DFT results

We ran ωB97M-V//r²SCAN+rVV10 on AsH3 adsorbed on bare MgO(100) (coverage 0.71 per nm², intact) (remark: not checked against measurements) and found that its adsorption energy E$_{ads}$ (negative = exothermic) is -0.33 eV.
When CO on N's site in free-standing monolayer h-BN is calculated with HSE06 (remark: such sites, shapes and spins missed their lab check), the N_↑ − N_↓ (q = +1) is 0.0 Bohr magnetons, the N_↑ − N_↓ (q = 0) is 1 Bohr magnetons and the N_↑ − N_↓ (q = -1) is 0.0 Bohr magnetons.
When oxygen vacancy in amorphous gallium–zinc oxide (Ga:Zn atomic ratio 1:5) (mean of 6 O sites, each with 1 Ga + 2 Zn nearest neighbours) is calculated with HSE06 (remark: a learned potential made the glass; probably too shallow; leaves out levels buried in the valence band), the filled KS defect level referenced to the conduction-band minimum, charge 0 is -1.65 eV.
When the gas-phase reaction AuCl(SMe2) → AuCl + Me2S is calculated with PBE0-D3(BJ), the Au-S bond distance to the departing ligand in the reactant complex is 2.254 Å, the total Wiberg-Mayer bond order to the leaving ligand is 0.49, the relaxed stretching force constant of the bond being broken is 188 N/m, the atoms-in-molecules (AIM) charge on the leaving ligand in the reactant is 0.30 e and the D$_e$ to unrelaxed fragments is 222 kJ mol⁻¹.
We ran r²SCAN+rVV10 on the reaction PH3(g) + H* → PH2* + H2(g) (exchange with a surface group; the two bonds swap partners) at a surface Sn atom next to Ge on H-covered Ge(001)-2×1 (2.56 nm² cell) and found that its d(P–Sn) at the TS (bond formed) is 2.90 Å, its d(H–H) at the TS (bond formed) is 0.98 Å, its d(P–H) at the TS (bond cleaved) is 1.69 Å, its d(Sn–H) at the TS (bond cleaved) is 2.05 Å and its lower bound on ν‡ (imaginary mode, absolute value) is 1023 cm⁻¹.
We ran vdW-DF2 on ZnEt2 adsorbed on bare Pd(111) (coverage 0.95 per nm², reacted: split into ZnC2H5 (on Pd) and C2H5 (on Pd), 1 Zn-C bond opened) and found that its shortest C(adsorbate)-Pd(surface) bond length is 2.12 Å.
When the N$_\text{O}$ defect in theta-aluminum(III) oxide (charge +2, spin 1/2, on the O site with 3 Al at a mean 1.83 Å, about C1 symmetry, nucleus: O with 3 Al at 1.73 to 1.87 Å, 2.7 Å from the atom with the most spin) is calculated with HSE06, the PAW-sphere p spin population of the atom is 0.019 electrons.
When the aqueous species PtCl2(OH)4²⁻ (octahedral, singlet) is calculated with B3LYP-D4/C-PCM with no outer waters, the bond distance R(Pt–Cl) is 2.387 Å, the d$_{min}$(Pt–OH) is 2.011 Å and the longest Pt–O(hydroxide) bond length is 2.033 Å.
We ran ωB97X-D3(BJ) on gaseous Pt(O2CH)⁻ (singlet, rearranged, anion of: (formato)platinum) and found that its q$_{Hirshfeld}$(Pt) is -0.42 e.
When monoclinic ZrO$_2$, space group P21/c, with Ge substituted on 6.25% of the cation sublattice (epitaxially strained to the (001) plane of the polar phase at -1% biaxial strain, in its own lowest-energy orientation, single Zr$_{30}$Ge$_2$O$_{64}$ SQS) is calculated with HSE06 on r²SCAN+rVV10 geometries (remark: not checked against measurements), the calculated VBM–CBM gap (counting any defect levels) is 4.98 eV.
When the gas-phase electron-impact dissociative ionization e + ScCl$_2$I → ScClI⁺ + Cl + 2e is calculated with CCSD(T)//ωB97X-D3(BJ) (remark: not checked against measurements), the thermodynamic threshold (T = 0 K) is 12.24 eV.
When the reaction Si-O + NH3 → Si-NH2 + H-O of one molecule with one Si-O bond in Si$_{27}$C$_{18}$O$_{45}$H$_{54}$ model of organosilicate glass (SiCOH) with a methyl-to-silicon ratio of 2:3 (a single typical 1.63 Å bond between the attacked Si (bound to 3 O, 1 C) and the leaving O (bound to 2 Si, bond angle 148°)) is calculated with r²SCAN+rVV10 (remark: barely checked against measurements; the glass is a bond-switching model; probably about 0.2 eV too low, to judge by coupled cluster on molecules), the transition-state energy relative to the gas-phase molecule and pristine glass is 1.71 eV and the E$_{TS}$ − E(lowest state of the molecule beside the bond) is 1.91 eV.
When the reaction Ge2H6(g) → GeH3* + GeH3* (dissociative adsorption; GeH3 goes to the Ge atom and GeH3 to the Si atom) at the two atoms of one dimer (bare Si and bare Ge) on H-passivated Si$_{0.75}$Ge$_{0.25}$(001)-2×1, except at the reaction site, pseudomorphic to Si with −1.0% in-plane strain (2.36 nm² slab cell) is calculated with r²SCAN+rVV10 (remark: one random arrangement of the alloy; other bonds change too; the product isn't quite the equation's), the difference in zero-point energy between the product and the separated reactants (product minus reactants) is -0.02 eV.
When a Va$_\text{Ga}$-S$_\text{N}$ pair in GaN (gallium mononitride) (charge -2, atom: Ga with 3 N at 1.92 to 1.94 Å and 1 S at 2.25 Å, 2.3 Å from the defect) is calculated with r2SCAN, the ground-state q$_{Bader}$(Ga) is 1.52 e and the shift in the QTAIM atomic charge of Ga from its value in the defect-free crystal is -0.09 e.
We ran r2SCAN on tetragonal LiNi$_2$P$_2$ [I4/mmm] and found that its a-axis lattice constant is 3.736 Å and its c-axis lattice parameter is 9.133 Å. In the lab, it shows a = 3.764, c = 9.202 Å (diffraction).
When an O atom (bonded to 2 Ga and 1 Zn; 3.68 Å from the defect) at an O vacancy (charge +2; the missing O was bonded to 1 Ga and 2 Zn; nearest metals Zn at 1.9 Å, Ga at 2.1 Å, Zn at 2.6 Å, Zn at 2.8 Å and Zn at 3.3 Å) in amorphous InGaZnO4 is calculated with r2SCAN (remark: not checked against measurements; a learned potential made the glass; without the cell's charged background, about 0.2 eV higher per unit of positive charge; with the core hole its sign may differ), the initial-state contribution to the O 1s binding energy shift from the average over O atoms in the defect-free film is 0.11 eV and the initial-state O 1s core-level binding energy shift relative to the same atom in the defect-free structure is 0.09 eV.